DFT results

compound  symmetry  system  theory  remark  volume [Å³ per atom]  measured
AgIr5  P4/mmm  -  GAM  -  15.0  -
C6H7NO3  P21/m  -  r2SCAN+D3(BJ)  -  9.0  volume = 9.54 Å³/atom (200 K, diffraction)
BiCuTe  C2/c  -  HSE12  -  27.4  -
MnBaAs  P4/nmm  -  rev-vdW-DF2  -  26.3  -
NiPtCoFe  P2/m  -  PBEsol  -  12.0  -
VTi2ScO6  R3  25% unlike-species pairs, R3 ordering  r²SCAN  -  10.8  -
L12 Pd3Sn  Pm-3m  -  WC  -  15.9  volume = 15.61 Å³/atom (diffraction)
Lu2Sr3O5Te  P4/mmm  -  PBEsol  -  18.5  -
Zr2TiC2  Immm  +3% biaxial strain parallel to (001)  r²SCAN  -  15.1  -
VPt4Ge3  I4/mmm  -  PBEsol  -  15.2  -
MgB2GeO6  R-3  -  LDA  -  8.5  -
V3MnO8  Cm  -  PET-OMat-S (machine-learned potential)  -  12.1  -
NaRbPo  P4/nmm  -  HSE06  -  40.3  -
Cr2O  Pbcn  -  HSE06  -  9.4  -
CsRb4H5  R-3m  -  PBEsol  -  26.9  -
Pb3Cl4Br2  P-3m1  -  r²SCAN  -  30.3  -
ZnIr3V2  P4/mmm  pressurized to 1.5 GPa  vdW-DF2  -  15.0  -
FeGe4O4  Ibam  -  r2SCAN+rVV10  doubtful: two programs disagree under rev-vdW-DF2  15.4  -
Al2AuPd  C2/m  -  TM  -  15.7  -
IrMg3O6  R-3  -2% biaxial strain parallel to (0001)  PBEsol  -  10.6  -
PuF3  P63/mmc  uniaxial strain ε = +1.6% along [11-20]  PET-OMat-S (machine-learned potential)  -  13.6  -
Cu2BaO2  I41/amd  uniaxial strain ε = +2% along [100]  r²SCAN  -  16.7  unstrained Cu2BaO2 (I41/amd): volume = 16.48 Å³/atom (diffraction)
BaCuSO  Pmmm  +0.75% uniaxial strain along [001]  PBEsol  -  19.7  -
NaTiHfTe4  Cm  -  SevenNet-0 (machine-learned potential)  -  31.3  -